Computed values

Compound, Symmetry, System, Theory, Result, expt.
NbPt₂(001) surface, No. 71, 8.5 Å thick layer, PBEsol, surface energy 2.6 J/m2, -
Ga2AlAs3, I-4m2, -, PET-MAD-S 1.6 (machine-learned potential), volume 23 Å³/atom, -
CdI2-type HfS₂, -, "nanosheet, 1-layer", rVV10, cleavage energy 0.4 J/m2, -
Al₃InP₂Sb₂, No. 1, "neutral antisite phosphorus on the antimony sublattice (P_Sb) (next to 4 Al), 32-atom simulation cell", PBE, mean outward shift of the defect site's first shell of neighbours -0.211 Å; largest shift of a host atom 0.234 Å, -
Ge₃Si₃N₈, No. 166, "neutral vacant nitrogen site (Va_N) (next to 3 Ge and 1 Si), 28-atom simulation cell", PBE, mean outward shift of the defect site's first shell of neighbours 0.004 Å; largest shift of a host atom 0.030 Å, -
TaSiC2, P3m1, "(11-20) surface, 4.8 Å film", MACE-MPA-0 (machine-learned potential), surface energy 1.8 J/m2, -
LuPd3, Pm-3m, -, r²SCAN, lattice constant a 4.056 Å, a = 4.036 Å (diffraction)
PtNiGe2, Pmn21, "(100) surface, 3.6 Å film", SevenNet-l3i5 (machine-learned potential), surface energy 0.7 J/m2, -